Simulation summary

formula	space group	system	method	remark	result	experiment
lanthanum lutetium oxide (LaLuO$_3$)	P6$_3$/mmc, no. 194	at the lattice parameters of YLuO$_3$	PBE	-	calculated bandgap energy 3.56 eV	LaLuO3 (Pnma): optical gap = 5.6 eV (at an unstated temperature, on a single crystal)
K$_3$RbF$_4$	Cmmm, no. 65	-	LDA	doubtful	direction-averaged hole mass m$_h$ (harmonic mean) 2.669 m_e	-
Sn$_5$SeTe$_4$	R$\bar{3}$m, no. 166	(0001) biaxial strain, ε = +1%	MACE-MPA-0 (machine-learned potential)	-	strain energy per atom 0.994 meV per atom; mean in-plane stress σ$_∥$ (positive = tensile) 0.504 GPa	-
MgZnO$_2$	P3m1, no. 156	(0001) biaxial strain, ε = +1.6%	PBE	-	direction-averaged hole mass m$_h$ (harmonic mean) 1.009 m_e; strain energy per atom 3.736 meV per atom; mean in-plane stress σ$_∥$ (positive = tensile) 3.011 GPa	-
Cu2InGaO4	Imm2	-	r2SCAN	-	volume per atom 12.3 Å3/atom	-
Co$_3$Cu$_2$	Immm, no. 71	uniaxial [100] strain of -1.6%	LDA	-	volume per atom 10.3 Å3/atom	-
thallium lead iodide (TlPbI$_3$)	Pm$\bar{3}$m, no. 221	-	revPBE	-	bulk modulus K 13 GPa	-
Ga4AlP5	I-4m2	-	PBE	-	formation energy per atom -0.46 eV per atom	-
Ga2AlPSb2	Imm2	-	PET-OMat-S (machine-learned potential)	-	formation energy per atom -0.21 eV per atom	-
NbAs	I41md	on the lattice of NbP	MACE-MPA-0+D3(BJ) (machine-learned potential)	-	elastic tensor component C$_{44}$ 119.8 GPa; polycrystalline Poisson's ratio ν (Hill average) 0.327; aggregate compressional wave velocity V$_P$ 7.541 km s⁻¹; transverse sound velocity v$_t$ of the polycrystalline aggregate 3.824 km s⁻¹; θ$_D$ from elastic constants 516.7 K	unstrained NbAs (Weyl semimetal phase, I41md): Debye temperature = 450 K (single crystal, calorimetric, thermal relaxation calorimetry)
boron arsenide (BAs)	P6$_3$/mmc, no. 194	external pressure of 3 GPa	HSE06	-	calculated bandgap energy 0.00 eV	BAs (zincblende, F-43m) at ambient pressure: band gap = 1.82 eV
MgYAuPb	F$\bar{4}$3m, no. 216	-	PET-OMat-S (machine-learned potential)	-	aggregate compressional wave velocity V$_P$ 3.128 km s⁻¹; transverse sound velocity v$_t$ of the polycrystalline aggregate 1.360 km s⁻¹; θ$_D$ from elastic constants 159.3 K	-